Simulation summary

At the LDA level, Hf2Y2GeSi [P4mm] shows a N(E) within ~0.2 eV of EF of 0.861 states/eV per atom. At the HLE17 level, SnSiGe2 [P3m1] (+2% (0001) biaxial strain) (remark: doubtful: the k-mesh, or the interpolation on it, may be too coarse) shows a N(E) within ~0.2 eV of EF of 0.043 states/eV per atom. According to BEEF-vdW, A15 IrTi3 has a N(E) within ~0.2 eV of EF of 1.426 states/eV per atom. According to vdW-DF3-opt2, 3R-NbSe2 has a N(E) within ~0.2 eV of EF of 0.935 states/eV per atom and an average Fermi velocity of 2.433 10⁵ m/s. According to WC, PbSrP [P4/nmm] has a N(E) within ~0.2 eV of EF of 0.263 states/eV per atom. According to HSE12s, Ca2SiAl [Cmcm] (on the lattice of Ca2GaAl) has a N(E) within ~0.2 eV of EF of 0.472 states/eV per atom. According to vdW-DF-cx, Mo3V [Fm-3m] has a N(E) within ~0.2 eV of EF of 0.548 states/eV per atom and an average Fermi velocity of 6.427 10⁵ m/s. According to rVV10, Mo2SeTe3 [Pm] (under uniaxial strain of -3% in the [100] direction) has a N(E) within ~0.2 eV of EF of 0.243 states/eV per atom, an E(ε) − E(0) of 8.032 meV atom⁻¹ and a σ (uniaxial, tension positive) of -3.420 GPa. At the r²SCAN+rVV10+SOC level, Y2AuIn [P4/mmm] shows a N(E) within ~0.2 eV of EF of 0.518 states/eV per atom. In the lab, Ir (Fm-3m) shows a product of resistivity and mean free path of 3.8 10⁻¹⁶ Ω m² (film, 295 K, by Fuchs' model, Fuchs-Sondheimer fit of resistivity against thickness). At the r²SCAN+D3(BJ) level, fcc Ir [Fm-3m] (under uniaxial strain of -2.25% in the [111] direction) shows a N(E) within ~0.2 eV of EF of 0.861 states/eV per atom, an average Fermi velocity of 8.278 10⁵ m/s, a Drude plasma energy ħω_p averaged over directions of 10.99 eV, a Drude ħω_p (ab-plane component) of 10.99 eV, a ħω_p,c of 10.98 eV and an orientation-averaged ρλ product of 3.694 10⁻¹⁶ Ω m². At the OFR2 level, ScZrY2P2 [Immm] shows a N(E) within ~0.2 eV of EF of 1.092 states/eV per atom. According to r²SCAN, C2Si3 [Cm] (remark: doubtful) has a N(E) within ~0.2 eV of EF of 0.211 states/eV per atom. According to LDA, ZnCdPt2 [Pmmm] has a N(E) within ~0.2 eV of EF of 0.221 states/eV per atom and an average Fermi velocity of 10.34 10⁵ m/s. At the HSEsol level, Sc3La [P-6m2] shows a N(E) within ~0.2 eV of EF of 1.135 states/eV per atom and an average Fermi velocity of 2.606 10⁵ m/s. According to r²SCAN, Zr2CuSn [P4/mmm] has a N(E) within ~0.2 eV of EF of 0.769 states/eV per atom, an average Fermi velocity of 3.681 10⁵ m/s, a Drude plasma energy ħω_p averaged over directions of 4.445 eV, a Drude ħω_p (ab-plane component) of 4.664 eV, a ħω_p,c of 3.972 eV and an orientation-averaged ρλ product of 11.20 10⁻¹⁶ Ω m². At the optB86b-vdW level, SrZnGaGe2 [I-4m2] (on the lattice of SrMgGaGe2) shows a N(E) within ~0.2 eV of EF of 0.365 states/eV per atom.